DFT results

| crystal | space group | case | method | remark | volume per atom [Å³/atom] | measured |
|---|---|---|---|---|---|---|
| KLiGe2 | Imm2 | - | PET-MAD-S 1.6 (machine-learned potential) | doubtful: it relaxed to a cell whose proportions differ from the given one's by over 8% | 38.8 | - |
| Al6As5Sb | P3m1, #156 | ε_biax = -0.5% in the (0001) plane | GFN1-xTB (tight binding) | - | 22.1 | - |
| AgAl | R-3m, #166 | - | PBE | - | 17.1 | - |
| 1T-HfS2 | P-3m1 | - | optB88-vdW | - | 22.5 | - |
| TiTa3Co8 | P3m1, #156 | - | MACE-MPA-0 (machine-learned potential) | - | 12.7 | - |
| ZrSi2O6 | C222, #21 | - | PBE | - | 17.5 | - |
| orthorhombic LaTaO4 | - | - | WC | - | 13.4 | volume = 13.61 Å³/atom (diffraction) |
| MnP-type NiGe | - | - | PET-MAD-S 1.6 (machine-learned potential) | - | 13.3 | volume = 13.40 Å³/atom (diffraction) |
| MgHgSeTe | R3m, #160 | - | MACE-MPA-0 (machine-learned potential) | - | 32.3 | - |
| FeCo2Ga | Cmmm | +3% biaxial strain in the (001) plane | r2SCAN | - | 11.9 | unstrained FeCo2Ga (Fm-3m): volume = 11.80 Å³/atom (diffraction) |
| ReZn | Pm-3m, #221 | - | PBE | - | 14.0 | - |
| Sr2HfTiO6 | I4/m, #87 | ε_[110] = +1%, uniaxial | MACE-MPA-0 (machine-learned potential) | - | 13.2 | - |
| InGa2Al2P5 | Imm2, #44 | ε_biax = -1.2% in the (010) plane | vdW-DF-cx | - | 21.4 | - |
| Cu2Te | Fm-3m, #225 | - | SevenNet-l3i5 (machine-learned potential) | - | 19.3 | - |
| LaCoO2Te | Pmm2, #25 | - | CHGNet 0.3.0 (machine-learned potential) | doubtful: it relaxed to a cell whose proportions differ from the given one's by over 8% | 19.8 | - |
| GeSb2Te4 | I-4m2, #119 | - | PW91 | - | 32.7 | - |